{"formula": "double perovskite CuBiCs2Cl6", "xc": "r2SCAN+rVV10", "bulk modulus B0 [GPa]": 37}
{"formula": "barium tellurite (BaTeO3)", "sg": "P21/m, No. 11", "xc": "HSEsol", "mean atomic volume [A^3/atom]": 18.0, "experimental value": "volume = 18.76 Å³/atom (diffraction)"}
{"formula": "BeMgO2", "sg": "Cmc21, No. 36", "xc": "DFT-HSE06", "calculated min. direct gap [eV]": 6.78, "density [g/cc]": 3.20, "energy relative to competing phases [meV/atom]": 123}
{"formula": "V2Sr3H2O5", "sg": "Immm, No. 71", "xc": "r2SCAN linear response, Monte Carlo", "AFM transition temperature T_N from linear-response Jij [K]": 233}
{"formula": "Pd3Os3W2", "sg": "P-6m2, No. 187", "xc": "DFT-r2SCAN", "mean atomic volume [A^3/atom]": 14.8}
{"formula": "MnLi2TeSe", "sg": "R3m, No. 160", "xc": "DFT-r2SCAN", "mean atomic volume [A^3/atom]": 23.8}
{"formula": "NiCa2N2", "sg": "I4/mmm, No. 139", "xc": "r2SCAN+rVV10", "density [g/cc]": 3.66, "cohesive energy (E_coh) [eV atom⁻¹]": 4.68}
{"formula": "silicon tetrafluoride (SiF4)", "sg": "I-43m, No. 217", "xc": "rev-vdW-DF2", "density [g/cc]": 2.15, "energy relative to competing phases [meV/atom]": -3144, "experimental value": "density = 2.12 g/cm³ (cubic)"}
{"formula": "Ta2BeB6", "sg": "P6mm", "xc": "DFT-r2SCAN", "net spin moment [μB per atom]": 0.00}
{"formula": "Zr3B4S", "sg": "P-6m2, No. 187", "xc": "DFT-PBE", "elastic shear modulus [GPa]": 175.3, "Young's modulus of elasticity [GPa]": 409}
{"formula": "TiLi2S3", "sg": "C2/m, No. 12", "xc": "DFT-PBE", "ΔEf [eV atom⁻¹]": -1.36}
{"formula": "HgCsOBr", "sg": "Pnma, No. 62", "xc": "r2SCAN+rVV10", "net spin moment [μB per atom]": 0.00}
{"formula": "lutetium oxide (Lu2O3)", "sg": "Pnma, No. 62", "xc": "r2SCAN+rVV10", "net spin moment [μB per atom]": 0.00}
{"formula": "V2Ir7", "sg": "Cmmm", "xc": "DFT-PBE", "bulk modulus B0 [GPa]": 322}
{"formula": "VCuCs2Se4", "sg": "Fddd, No. 70", "xc": "DFT-r2SCAN", "ΔEf [eV atom⁻¹]": -1.11}
{"formula": "hexagonal bromide of Millon's base", "xc": "r2SCAN+rVV10", "ΔEf [eV atom⁻¹]": 0.13, "experimental value": "Hg2NBr (phase not stated): formation enthalpy = 15 kcal/mol"}
{"formula": "Ta2Hf3Mg2O13", "sg": "P-1, No. 2", "case": "non-spin-polarized", "xc": "DFT-HSE06", "ΔEf [eV atom⁻¹]": -3.15}
{"formula": "MgEuPBr", "sg": "R-3m, No. 166", "xc": "r2SCAN+rVV10", "remark": "the magnetic order is undecided", "largest site-resolved magnetic moment [μB]": 6.84, "Js [T]": 0.76, "E(lowest non-FM order) − E(FM) [meV per magnetic atom]": 0.0}
{"formula": "lithium orthogermanate (Li4GeO4)", "sg": "Cmcm, No. 63", "xc": "DFT-HSE06", "calculated min. direct gap [eV]": 6.23}
{"formula": "Cr3LiO8", "sg": "C2/m, No. 12", "case": "double counting: following, kelvin: 600", "xc": "PBEsol+DMFT at 600 K", "proportion of states on the magnetic ions at that gap's poorer edge [%]": 11}
{"formula": "Ag3VO4", "sg": "R3m", "xc": "DFT-r2SCAN", "net spin moment [μB per atom]": 0.00}
{"formula": "Ca2CN2I2", "sg": "C2/m, No. 12", "xc": "DFT-HSE06", "calculated min. direct gap [eV]": 4.99}
{"formula": "cesium titanium trichloride (CsTiCl3)", "sg": "P63/mmc, No. 194", "xc": "r2SCAN+rVV10", "density [g/cc]": 3.52, "energy relative to competing phases [meV/atom]": -49, "cohesive energy (E_coh) [eV atom⁻¹]": 4.07}
{"formula": "thallium tetracyanoborate (TlBC4N4)", "sg": "I41/a, No. 88", "xc": "r2SCAN+rVV10", "net spin moment [μB per atom]": 0.00}